Simulation summary

crystal  space group  system  theory  ΔH_f [eV atom⁻¹]  experiment
Al11O15N  P1  -  r²SCAN  -3.13  -
cesium magnesium triiodide (CsMgI3)  P6_3/mmc  -  r2SCAN+rVV10  -1.48  -
ordered In0.125Al0.875N  Cm  -  r²SCAN  -1.39  -
SnNiCuAgO4  P2/m  -  r²SCAN  -1.12  -
Pt5La7  C2/m  -  r²SCAN  -1.08  -
ordered Hg0.5Zn0.5Se  I-42d  -  r2SCAN+rVV10  -0.52  -
Li2KP  Pmmn  -  r2SCAN+rVV10  -0.66  -
ErO(OH)  P21/m  -  r2SCAN+rVV10  -2.98  -
PdPtTe  P21/m  no spin  r2SCAN+rVV10  -0.16  -
Pd4Ca2As3  I-4m2  -  r²SCAN  -0.86  -
RhBiSr2O6  C2/m  -  r²SCAN  -1.89  -
BeLiAs  P4/nmm  -  rev-vdW-DF2  -0.52  -
W8Sn5O22  P6_3/m  -  HSE06  -1.80  -
Al3Cu13  P4/mmm  -  r²SCAN  -0.14  -
CuAu2AsTe4  I-42m  -  r2SCAN+rVV10  0.06  -
Pd2CaGe2  I4/mmm  -  r²SCAN  -0.73  -
Ba3MnTa2O9  P-3m1  -  r2SCAN+U  -3.26  -
CaBi2  Cmcm  -  r²SCAN  -0.62  -
NbCuTe2  P2_1/m  -  rev-vdW-DF2  -0.32  -
KNaNb2O6  Pm  -  HSEsol  -2.65  -
SnAu2ZnSe4  I-4  -  HSE06  -0.32  -
dicopper antimonide (Cu2Sb)  P4/nmm  -  r²SCAN  0.03  formation enthalpy -12 kJ/mol (thermochemical compilation)
SrCa4O5  C2/m  -  HSE06  -2.93  -
Bi3CaO7  Pnma  -  r²SCAN  -1.42  -